{"compound": "CdI2-type FeBr2", "space_group": "P-3m1", "experiment": "saturation moment per atom 1.416 μB (in a saturating field, 4.2 K, magnetization above the metamagnetic transition at 3.15 T)", "method": "LDA (VWN)", "total magnetic moment per atom [Bohr magnetons per atom]": 0.00}